DFT results

DFT-LDA gives tetragonal Re2B (No. 140) an average volume per atom of 11.2 A^3/atom.
DFT-LDA gives trigonal Ca3P2 (No. 164) (-2% uniaxial deformation along [11-20]) an average volume per atom of 24.2 A^3/atom.
DFT (PBE) gives Nb4SiCN2 (C2/m) (+3% biaxial strain in the (001) plane) an average volume per atom of 14.2 A^3/atom.
WC predicts that hexagonal Li4CuAsF3 (No. 191) has an average volume per atom of 12.4 A^3/atom.
PET-OMat-S (machine-learned potential) predicts that cubic SrSnO3 (No. 221) (pressurized to 2.5 GPa) has an average volume per atom of 13.7 A^3/atom. In the lab, SrSnO3 (Pnma) at ambient pressure shows a volume of 13.13 Å³/atom (diffraction).
DFT (r2SCAN) gives trigonal Cd3SeTe2 (No. 164) (pressurized to 1 GPa) an average volume per atom of 26.0 A^3/atom.
DFT (PBEsol) gives monoclinic YScAlN3 (No. 8) (+2% uniaxial deformation along [010]) an average volume per atom of 11.4 A^3/atom.
MACE-MPA-0+D3(BJ) (machine-learned potential) predicts that BiSbTe2 (P3m1) (+2.4% uniaxial strain along [1-100]) has an average volume per atom of 33.4 A^3/atom.